DFT-r2SCAN predicts that Cr3Al (space group Pm-3n) has a bulk modulus B of 229 GPa.

DFT-PBEsol gives Ga8P7Sb (space group I-42m) (+1.6% biaxial strain in the (001) plane, other dimensions held) an effective mass of electrons of 0.10 m0.

OFR2 predicts that NiPd2Co (space group I4/mmm) has a magnetic moment per atom of 0.82 μB per atom.

DFT-r2SCAN predicts that W (space group Pm-3n) has a νH of 0.301, a longitudinal sound velocity vl (polycrystalline) of 5.184 km/s, a vt (polycrystal) of 2.764 km/s and a θD^el of 363.9 K. In experiments on W (3-layer polytype, Im-3m), the Debye temperature is 310 K (calorimetric, Debye curve fitted where Cm = half of 3R). In experiments on W (Im-3m), the Poisson's ratio is 0.28 (polycrystal, 295 K) and the transverse speed of sound is 2.89 km/s (polycrystal, 295 K). In experiments on W (Pm-3n), the longitudinal speed of sound is 4.907 km/s (film, picosecond ultrasonics).

N12 gives ZnSc2GeN4 (space group I-42m) a cell volume per atom of 12.7 Å³/atom.

HSE06+BSE predicts that Xe (space group Fm-3m) has a binding energy Eb of the lowest-energy direct exciton of 1.559 eV, a photon energy of the first optically allowed exciton resonance of 5.824 eV and a BSE refractive index at 589 nm of 1.602. When Xe (fcc, Fm-3m) is measured, the exciton binding energy is 1.02 eV (Wannier series Rydberg from n>1 states; n=1 exciton deviates, exciton series spectra). When Xe (solid, Fm-3m) is measured, the refractive index is 1.49 (at 488 nm, 60 K).

GFN1-xTB (tight binding) gives B6As5Sb (space group Pm) (-3% biaxial strain in the (100) plane, other dimensions held) an orientationally averaged effective hole mass (harmonic average) of 0.211 m0, a ΔE vs. the undeformed cell of 32.46 meV/atom and an average in-plane stress (tensile positive) of -13.77 GPa.

GLLB-SC gives InP a calculated lowest direct bandgap of 1.387 eV. Experimentally, InP (F-43m) has a band gap of 1.35 eV (sphalerite, at Γ).

AM05 gives AlGaN2 (space group P3m1) (+2.4% uniaxial strain along [0001]) an orientationally averaged effective hole mass (harmonic average) of 0.566 m0, a ΔE vs. the undeformed cell of 6.717 meV/atom and an applied uniaxial stress (σ > 0 for tension) of 8.222 GPa.

DFT-r2SCAN gives Np2Rh2Sn (space group P4/mbm) (+1% uniaxial strain along [001]) a density of states within about 0.2 eV of the Fermi energy of 0.906 states/eV per atom, an electron spin polarization in an energy window around EF of 50.03 %, a maximum spin magnetic moment on a single atom of 3.335 Bohr magnetons, a ΔE vs. the undeformed cell of 0.518 meV/atom and an applied uniaxial stress (σ > 0 for tension) of 0.865 GPa.

DFT (LDA) gives CuCo5 (space group Cmmm) a density of states within about 0.2 eV of the Fermi energy of 1.118 states/eV per atom, an electron spin polarization in an energy window around EF of -70.35 % and a maximum spin magnetic moment on a single atom of 1.619 Bohr magnetons.

r²SCAN+D3(BJ) predicts that C6H10N4O (space group P-1) (at 0.5 GPa) has a cell volume per atom of 9.4 Å³/atom. Experimentally, C6H10N4O (P-1) at ambient pressure has a volume of 10.34 Å³/atom (123 K, diffraction).

WC predicts that AgZn2GaTe4 (space group I-42m) has a calculated bandgap of 0.62 eV.

DFT-PBEsol predicts that Mn3Si (space group Pm-3n) (on the lattice of Mo3Si) has a density of states within about 0.2 eV of the Fermi energy of 1.975 states/eV per atom, an electron spin polarization in an energy window around EF of 3.68 % and a maximum spin magnetic moment on a single atom of 2.455 Bohr magnetons. When unstrained Mn3Si (DO3, Fm-3m) is measured, the ordered moment is 1.7 μB (for Mn, B site, neutron diffraction).

DFT (LDA) predicts that Mg4ZrAg5 (space group P4/mmm) (+0.5% biaxial strain in the (110) plane) has a density of states within about 0.2 eV of the Fermi energy of 0.485 states/eV per atom.

MACE-MPA-0 (machine-learned potential) predicts that Sc3C2 (space group R-3m) (at 15 GPa) has a cell volume per atom of 14.2 Å³/atom.